Formula  Symmetry  Case  Theory  Cell volume per atom [Å³ per atom]  experiment
Ca4Co  Pm-3m  -  DFT (LDA)  30  -
Ca2HgF6  Immm  +1.2% biaxial strain in the (001) plane  PET-MAD-S 1.6 (machine-learned potential)  14  -
L21 TiFe₂Ga  -  -  DFT-PBEsol  12  volume = 12.54 Å³/atom (diffraction)
InAl₄P₃As₂  #160  at p = 1.5 GPa  PET-OMAD-S+D3(BJ) (machine-learned potential)  21  -
Al3P2As  Imm2  +0.8% biaxial strain in the (001) plane  PET-OMAD-S (machine-learned potential)  21  -
WAlS₄  #12  -  DFT-PBEsol  18  -
BaAu₂As₂  #11  -  DFT-PBEsol  22  -
Sn₃CdZn₂O₆  #156  -  DFT (r2SCAN)  16  -
MgLaNi2P2  P-3m1  -0.5% biaxial strain in the (11-20) plane  DFT (r2SCAN)  16  -
Ga₂TaAsO₈  #65  -  PET-MAD-S 1.6+D3(BJ) (machine-learned potential)  10  -
MgPd5  Cmmm  -  rMS-RPBEl  15  -
YRuIr  #74  (001) in-plane biaxial strain of -1.5%  DFT (r2SCAN)  18  -
NiAuIn  #216  -  hybrid DFT (HSE06)  18  -
PtSiS₃  #12  -  rVV10  21  -
In₄AlPSb₄  #160  -  DFT (r2SCAN)  32  -
TaTi₂SiC₄  #156  -  MACE-MPA-0 (machine-learned potential)  13  -